{"formula": "YO2", "sg": "C2/m", "xc": "PBEsol", "atomic volume [Å3/atom]": 12.6, "expt.": "YO2 (P21/c): volume 17.16 Å³/atom (diffraction)"}
{"formula": "Sr2CaAl3", "sg": "P4/mmm", "xc": "SevenNet-0 (machine-learned potential)", "atomic volume [Å3/atom]": 29.5}
{"formula": "Sr2PtAl", "sg": "No. 160", "xc": "WC", "atomic volume [Å3/atom]": 32.2}
{"formula": "Al4P3N", "sg": "No. 221", "xc": "r2SCAN", "atomic volume [Å3/atom]": 14.3}
{"formula": "SrCaPd2Ga2", "sg": "No. 164", "xc": "r2SCAN", "atomic volume [Å3/atom]": 22.6}
{"formula": "TaWS3Te", "sg": "No. 156", "xc": "HSE06+D3(BJ)", "atomic volume [Å3/atom]": 18.9}
{"formula": "PtZnC4N4", "sg": "No. 132", "xc": "r2SCAN+rVV10", "atomic volume [Å3/atom]": 18.9}
{"formula": "PbMgSeTe", "sg": "R3m", "xc": "PET-MAD-S 1.6 (machine-learned potential)", "atomic volume [Å3/atom]": 27.8}
{"formula": "BaBO3", "sg": "P1", "case": "at 3 GPa", "xc": "HISS", "atomic volume [Å3/atom]": 14.4}
{"formula": "Mg2BeZnSe4", "sg": "No. 121", "xc": "PBEsol", "atomic volume [Å3/atom]": 22.6}
{"formula": "Au6LiAg", "sg": "Cmmm", "xc": "HSE03+SOC", "atomic volume [Å3/atom]": 16.9}
{"formula": "Rb4Li2BiSb", "sg": "No. 38", "case": "+1.5% [001] uniaxial strain", "xc": "PET-OMat-S (machine-learned potential)", "atomic volume [Å3/atom]": 41.8}
{"formula": "SnTi2Te6", "sg": "No. 12", "xc": "LDA", "atomic volume [Å3/atom]": 27.5}
{"formula": "YRu2GeP", "sg": "No. 107", "xc": "SOGGA", "atomic volume [Å3/atom]": 16.1}
{"formula": "trivanadium silicide", "sg": "No. 221", "xc": "r2SCAN", "atomic volume [Å3/atom]": 13.0, "expt.": "V3Si (Pm-3n): volume 13.24 Å³/atom (diffraction)"}
{"formula": "Rb4I3BrF4", "sg": "No. 38", "xc": "r2SCAN+D3(BJ)-ATM", "atomic volume [Å3/atom]": 29.0}
{"formula": "Ba2Bi2O7", "sg": "Imma", "xc": "PBEsol", "atomic volume [Å3/atom]": 16.3}
{"formula": "ZrNi2Si2", "sg": "No. 139", "xc": "PET-OMat-S (machine-learned potential)", "atomic volume [Å3/atom]": 13.8, "expt.": "volume 13.61 Å³/atom (diffraction)"}
{"formula": "Cu4Si", "sg": "I4/m", "xc": "r2SCAN+SOC", "atomic volume [Å3/atom]": 11.6}
{"formula": "NiCu5", "sg": "No. 12", "xc": "EAM (force field)", "atomic volume [Å3/atom]": 11.7}
{"formula": "TaNiCo4", "sg": "F-43m", "xc": "PBEsol", "atomic volume [Å3/atom]": 11.4}
{"formula": "La3AuN3", "sg": "No. 123", "xc": "BEEF-vdW", "atomic volume [Å3/atom]": 18.8}
{"formula": "In5B2Sb3As4", "sg": "No. 160", "xc": "PET-OMAD-S (machine-learned potential)", "atomic volume [Å3/atom]": 26.1}
{"formula": "In2Al5As4Sb3", "sg": "No. 160", "xc": "r2SCAN", "atomic volume [Å3/atom]": 27.1}
{"formula": "LaLuCu2O2S2", "sg": "No. 99", "xc": "SevenNet-0 (machine-learned potential)", "atomic volume [Å3/atom]": 15.8}
{"formula": "Al2BN2P", "sg": "No. 44", "xc": "PBEsol", "atomic volume [Å3/atom]": 11.1}
{"formula": "Ga7P4As3", "sg": "No. 160", "xc": "PET-OMAD-S (machine-learned potential)", "atomic volume [Å3/atom]": 21.2}
{"formula": "stannic oxide", "sg": "No. 61", "xc": "PBEsol", "atomic volume [Å3/atom]": 12.7, "expt.": "SnO2 (P42/mnm): volume 11.91 Å³/atom (diffraction)"}
{"formula": "Zr3Al", "sg": "No. 194", "xc": "HSE06", "atomic volume [Å3/atom]": 21.1, "expt.": "Zr3Al (Pm-3m): volume 21.18 Å³/atom (diffraction)"}
{"formula": "Ge2W", "sg": "No. 139", "xc": "r2SCAN+rVV10", "atomic volume [Å3/atom]": 15.0}
{"formula": "W2SiC", "sg": "Imm2", "xc": "OFR2", "atomic volume [Å3/atom]": 12.7}
{"formula": "AlNi4Sb", "sg": "No. 216", "xc": "PBEsol", "atomic volume [Å3/atom]": 12.7}